Simulation summary

- K4AuICl2 in P2/m, no. 10: GGA-PBEsol mean electronic relative permittivity 2.964, long-wavelength refractive index (mean over directions) 1.722
- BaMgBiBr in R-3m, no. 166: optB88-vdW formation energy -1.38 eV per atom
- cadmium germanium nitride in I-42d, no. 122, (001) in-plane biaxial strain of -0.8%: DD-r2SCANH calculated smallest direct gap 2.189 eV
- indium sulfide in C2/m, no. 12, (001) in-plane biaxial strain of +2%: CAM-B3LYP+SOC calculated band gap 4.32 eV [experiment: unstrained In2S3 (beta, tetragonal, I41/amd): band gap = 2.0 eV (single crystal, optical absorption)]
- Ni3PdO4 in Fmmm: PET-OMAD-S (machine-learned potential) transverse speed of sound in a polycrystal 2.650 km/s, elastic Debye temperature 410.1 K
- Ti2Ta4CN5 in P3m1: HSE06 hybrid DFT net magnetic moment 0.12 μB per atom
- BaSr3Ga4Si4 in P-6m2, no. 187: r2SCAN meta-GGA formation energy -0.55 eV per atom
- Ti3Mo3Au2 in R32: PET-MAD-S 1.6 (machine-learned potential) (remark: without LO-TO splitting) highest zone-center phonon frequency 282 cm⁻¹
- PtNi2Ga in P4/mmm, no. 123: GGA-PBEsol net magnetic moment 0.14 μB per atom
- TaPt in P4/nmm, no. 129, (100) plane strained biaxially by +3%, remaining dimensions unchanged: EAM (force field) energy relative to the unstrained cell 37.20 meV/atom, mean in-plane stress, positive in tension 11.03 GPa
- CSi3 in P-6m2, no. 187: r2SCAN meta-GGA lowest optical phonon at the zone centre (negative if imaginary) 92.62 cm⁻¹
- RhSn2 in I4/mcm, no. 140, (110) in-plane biaxial strain of +1%: MS-B86bl calculated band gap 0.00 eV [experiment: unstrained RhSn2 (C16, I4/mcm): band gap = 0 eV (a metal, no gap)]
- ScZn3AlO6 in R3m, no. 160: GGA-PBEsol bulk modulus 169 GPa
- Ca3Mg2Al in P4/mmm: GGA-PBEsol density of states within about 0.2 eV of the Fermi level 0.690 states/eV per atom, shear modulus (Hill average) 16.45 GPa, Young's modulus (Hill average) 41.77 GPa, elastic constant C11 41.37 GPa, elastic constant C12 23.73 GPa, elastic constant C13 27.00 GPa
- pyrite-type tin dioxide, uniaxially strained by +1% along [111], zero transverse strain: N12 energy relative to the unstrained cell 1.033 meV/atom, uniaxial stress, positive in tension 3.632 GPa
- AgAlO2 in P63/mmc: HSE06 hybrid DFT calculated smallest direct gap 4.135 eV
- LaLuCu2O2Se2 in P4mm, no. 99, (100) in-plane biaxial strain of -2%: TASK calculated band gap 2.18 eV
- Mg3HgS2SeTe in Cm, no. 8: MACE-MPA-0 (machine-learned potential) transverse speed of sound in a polycrystal 1.994 km/s, elastic Debye temperature 219.4 K
- SrNiTeO6 in P312, +2.4% biaxial strain in the (0001) plane: r2SCAN meta-GGA volume 13.5 Å³ per atom
- Sc2InGaN4 in P2/m, no. 10, (001) plane strained biaxially by +2.4%, remaining dimensions unchanged: HSE06 hybrid DFT calculated band gap 2.60 eV
- HfV2PtS8 in C2/m, no. 12, in the HfSn2PtS8 lattice: MVS density of states within about 0.4 eV of the Fermi level 0.479 states/eV per atom, spin polarisation near the Fermi level 85.72 %, largest spin moment on one atom 1.182 μB
- zirconium diselenide in C2/m, no. 12: DFT-LDA volume 23.8 Å³ per atom
- Ba2CuNiO4 in C2/m: optB88-vdW net magnetic moment 0.12 μB per atom
- Nb2Se in P4/nmm, no. 129: PBEsol+DMFT largest lasting moment of a d shell in the paramagnet 0.061 μB, largest instantaneous moment of a d shell 1.728 μB, mass enhancement of the quasiparticles 1.106
- Os2AlInO8 in P-1, no. 2: r2SCAN meta-GGA (remark: doubtful) bulk modulus 229 GPa
- GaPOS3 in P1, no. 1, -1.2% uniaxial deformation along [001]: GGA-PBEsol volume 20.4 Å³ per atom
- In2Al5As4Bi3 in R3m, no. 160, uniaxially strained by +1.6% along [1-100], zero transverse strain: MACE-MPA-0 (machine-learned potential) (remark: without LO-TO splitting) highest zone-center phonon frequency 332 cm⁻¹
- Ti4NO in P2/m: HSE06 hybrid DFT calculated band gap 0.00 eV
- Ba2CuO2F2 in I4/mmm, no. 139: r2SCAN+rVV10 calculated band gap 0.00 eV
- Ta2RhPd in P4/mmm, no. 123: PET-OMat-S (machine-learned potential) shear modulus (Hill average) 69.08 GPa, Young's modulus (Hill average) 186.7 GPa, elastic constant C11 367.5 GPa, elastic constant C12 98.47 GPa, elastic constant C13 156.0 GPa, elastic constant C33 326.5 GPa
- MnIr7 in Fm-3m: HSE06 hybrid DFT (remark: not the ground state) net magnetic moment 0.61 μB per atom
- zircon scandium vanadate: GGA-PBEsol volume 11.6 Å³ per atom [experiment: volume = 11.79 Å³/atom (296 K, diffraction)]